DFT results

| Formula | Space group | Case | Theory | Remark | Result | expt. |
|---|---|---|---|---|---|---|
| BiOS | Cmce | - | HSE06 | - | calculated minimum direct band gap 1.43 eV; calculated E_g^SOC 0.47 eV | - |
| Ba4Ir2O9 | P-3m1, trigonal | - | r2SCAN | - | calculated VBM–CBM gap 0.00 eV | - |
| orthorhombic antiperovskite AsCa3N | - | - | r2SCAN+rVV10 | - | density 3.29 g cm⁻³; signed distance to the hull of all other phases (positive above) -139 meV per atom; cohesive energy per atom 4.23 eV per atom | - |
| Cu4Hf2Ni3 | C2/m, monoclinic | - | r2SCAN | - | K_0 179 GPa | - |
| Re3Pd | Pm-3m | (111) surface | r2SCAN | - | surface energy σ 2.41 J/m^2 | - |
| IO4Rb | I41/a, tetragonal | - | r2SCAN | - | E_f -0.75 eV per atom | - |
| (210)-oriented HfN2Ta surface | P4/mmm, tetragonal | - | r2SCAN+rVV10 | - | surface energy σ 2.15 J/m^2 | - |
| CCeNTh | P4/mmm, tetragonal | - | r2SCAN | - | shear modulus μ 78 GPa; Young's modulus 194 GPa | - |
| AlEr2Os2 | Immm, orthorhombic | - | r2SCAN | - | mean atomic volume 19.9 Å³ per atom | - |
| ordered In0.25Ga0.75N | Cm, monoclinic | - | r2SCAN | - | shear modulus μ 92 GPa; Young's modulus 235 GPa | - |
| (20-21)-oriented kagome FeSn surface | - | - | r2SCAN | - | work function φ 4.24 eV | FeSn (hexagonal kagome (alternating Fe3Sn and Sn2 layers), P6/mmm): work function = 4.1 eV (film, (0001) face, secondary electron cut-off photoemission) |
| NiW23N48 | P1 | - | r2SCANh | - | density 5.57 g cm⁻³; signed distance to the hull of all other phases (positive above) 296 meV per atom | - |
| (001)-oriented Pd5SiZr surface | P4/mmm, tetragonal | - | the study of adsorption in the RPA (on RPBE's orbitals and structures) | - | ΔE_RPA(top − best non-top site) for CO 0.22 eV; E(top) − E(best other site) for H in the RPA -0.17 eV | - |
| Ba2S3 | I41md, tetragonal | - | r2SCAN+rVV10 | - | mean atomic volume 28.5 Å³ per atom | - |
| α-PbO2-type O2Sn | Pbcn, orthorhombic | - | the study of doping limits (r2SCAN, against HSE06's band edges) | - | E_C − E_F at the n-type doping limit -2.45 eV; E_pin(p-type) − E_VBM 0.98 eV | - |
| Magnéli phase O11V6 | - | - | r2SCAN+U+rVV10 | - | density 4.69 g cm⁻³; signed distance to the hull of all other phases (positive above) 1 meV per atom | - |
| Al3Cu2Eu | P6/mmm, hexagonal | - | r2SCAN | - | K_0 90 GPa | - |
| LiCaAu5 | I-4m2 | (110) surface | RPBE | - | hydrogen adsorption energy calculated with the RPBE functional 0.18 eV | - |
| MnO20Ru4Sr10 | I4/m, tetragonal | - | r2SCAN | the magnetic order is undecided | maximum on-site magnetic moment 3.13 Bohr magnetons; J_s 0.32 T; absolute DOS spin polarization at E_F 98 %; min(E_non-FM) − E_FM 2 meV per magnetic atom | - |
| O3Rb3Y | C2/m, monoclinic | - | DD-r2SCANH with spin-orbit coupling | - | DD-r2SCANH minimum direct gap minus fundamental gap 0.00 eV | - |
| S3Sr2Zn | Pnma, orthorhombic | - | r2SCAN | - | elongation of the Wulff shape 1.03; flatness of the equilibrium crystal shape 1.05; percentage of total facet area from the dominant form in the equilibrium morphology 34 %; Wulff-averaged surface energy 0.557 J/m^2; E_f of a 5 nm nanoparticle -1.825 eV per atom; Wulff shape sphericity Ψ 0.91 | - |
| CuGa3Hf2 | Cm, monoclinic | - | r2SCAN+rVV10 | - | density 10.77 g cm⁻³; signed distance to the hull of all other phases (positive above) -4 meV per atom; cohesive energy per atom 4.94 eV per atom; DOS(E_F) 0.33 per eV per atom | - |
| Cd2CuInS4 | I-42m, tetragonal | neutral In monovacancy, In-rich | r2SCAN | - | energy of formation 3.67 eV | - |
| OsPSc | Ima2, orthorhombic | - | HSE06 | - | calculated VBM–CBM gap 0.00 eV | - |
| N6Nb3Zr | P21/m, monoclinic | - | r2SCAN | - | magnetic moment per atom 0.00 μ_B/atom | - |
| Br2La2O | P-3m1, trigonal | - | r2SCAN+rVV10 | - | energy barrier for interlayer sliding 1.23 meV Å⁻²; sliding energy barrier (higher value if there are two interlayer gaps) 1.23 meV Å⁻² | - |
| Nb3Sn | P42/n | - | r2SCAN | - | K_0 159 GPa | Nb3Sn (Pm-3n): bulk modulus = 160 GPa (300 K) |
| B12Mg | Fm-3m, cubic | - | r2SCAN | - | shear modulus μ 178 GPa; Young's modulus 416 GPa | - |
| (411)-oriented Cu9Si2Sr surface | I41/amd, tetragonal | - | r2SCAN | - | surface energy σ 1.44 J/m^2 | - |
| CaO16Zn7 | R-3, rhombohedral | - | r2SCANh | - | calculated VBM–CBM gap 4.12 eV | - |
| Bi2Ge3O9 | P63/m | - | DD-r2SCANH with spin-orbit coupling | - | calculated VBM–CBM gap 5.57 eV | - |
| AgCu7Ga8O16 | P1, triclinic | - | HSE06 | - | calculated VBM–CBM gap 1.54 eV | - |